Computed values

When tetragonal Cu₂TiCaGe (space group No. 119) is calculated with HISS, the computed band gap is 0.00 eV.
When HSF (space group P212121) is calculated with HSE06+D3 (remark: doubtful: two programs disagree under rVV10), the computed band gap is 3.55 eV.
We ran B1WC on high-temperature hexagonal Al₂BaO₄ and found that its computed band gap is 5.45 eV. In experiments on Al2BaO4 (P63), the optical gap is 6.5 eV (roughly, at 10 K, by ultraviolet excitation spectroscopy, on a powder).
We ran B1WC on monoclinic VRbOCl₄ (space group No. 5) and found that its computed band gap is 2.49 eV.
We ran GGA-PBEsol on orthorhombic Al₃AgZr₄ (space group No. 47) and found that its computed band gap is 0.00 eV.
We ran PBE0+SOC on tetragonal SnPb₆Se₇ (space group No. 139) and found that its computed band gap is 0.47 eV.
We ran GW (G0W0 from PBE) on rhombohedral AgIO₃ (space group No. 160) and found that its computed band gap is 3.01 eV. In the lab, AgIO3 (Pca21) shows a band gap of 3.4 eV (approximate value).
We ran rev-vdW-DF2 on Lu4N2TeSSe (space group Cm) and found that its computed band gap is 1.07 eV.
When trigonal AlB₂N₃ (space group No. 156) (+0.5% [112̄0] uniaxial strain) is calculated with HSE, the computed band gap is 4.39 eV.
When rhombohedral Ga₂Ir₆Y₃Gd (space group No. 160) is calculated with HSE, the computed band gap is 0.00 eV.
We ran OFR2 on orthorhombic Sc₂Si (space group No. 63) (fixed Y₂Si cell) and found that its computed band gap is 0.00 eV.
When Sr2HgI4 (space group R-3m) is calculated with r2SCAN+rVV10, the computed band gap is 3.61 eV.
When tetragonal GaBiSc₂O (space group No. 123) is calculated with GGA-PBEsol, the computed band gap is 0.00 eV.
When monoclinic InSc₂Cu₃O₆ (space group No. 12) is calculated with GGA-PBEsol (remark: doubtful: it relaxed to a cell whose proportions differ from the given one's by over 8%), the computed band gap is 1.80 eV.
When MoV (space group Pm-3m) is calculated with GGA-PBEsol, the computed band gap is 0.00 eV.
We ran DFT-LDA on trigonal Pt₅S₃Se₅Te₂ (space group No. 156) and found that its computed band gap is 0.00 eV.
When monoclinic RhTeS₂ (space group No. 12) (+2.4% biaxial strain parallel to (001), zero out-of-plane strain) is calculated with HISS, the computed band gap is 0.00 eV.
We ran optB86b-vdW on rhombohedral In₂YCsBr₆ (space group No. 146) and found that its computed band gap is 2.80 eV.
When MgCaO2 (space group Pmmn) (on the lattice of MgCdO2) is calculated with vdW-DF-C09, the computed band gap is 4.31 eV.
When trigonal Be₂MgAs₂ (space group No. 164) is calculated with HSE, the computed band gap is 0.97 eV.
We ran v2-sregTM on tetragonal AlBaSiF (space group No. 129) and found that its computed band gap is 0.00 eV.
When trigonal ordered ZnS₀.₅Te₀.₅ (space group No. 156) is calculated with SG4, the computed band gap is 0.24 eV. In experiments on ZnS0.5Te0.5 (alloy), the band gap is 2.36 eV.
When monoclinic PbCaTeBr₂ (space group No. 10) is calculated with PBE0-1/3, the computed band gap is 3.63 eV.
We ran GGA-PBEsol on Cd4SSe3 (space group P-4m2) and found that its computed band gap is 0.57 eV.
We ran r2SCAN+SOC on In2Al3AsP4 (space group R3m) and found that its computed band gap is 1.59 eV.
When tetragonal In₂Cu₅Au (space group No. 139) is calculated with optPBE-vdW, the computed band gap is 0.00 eV.
We ran HSE on orthorhombic Zn₂SnMg₂Te₅ (space group No. 44) and found that its computed band gap is 1.50 eV.
When palmierite-type V₂Ba₃O₈ (-1% biaxial strain parallel to (0001)) is calculated with DD-r2SCANH, the computed band gap is 6.67 eV. As measured, unstrained V2Ba3O8 (R-3m) has a band gap of 3.8 eV (powder, diffuse reflectance).
When rhombohedral AgRb₄H₅ (space group No. 166) (fixed Rb₄KH₅ cell) is calculated with GW (G0W0 from r2SCAN), the computed band gap is 2.47 eV.
When GaAl4AsSb4 (space group R3m) is calculated with HSE, the computed band gap is 0.47 eV.
We ran AK13 on tetragonal ZnSiN₂ (space group No. 122) and found that its computed band gap is 3.97 eV.
When monoclinic CdLiRbO₂ (space group No. 12) is calculated with HISS, the computed band gap is 3.33 eV.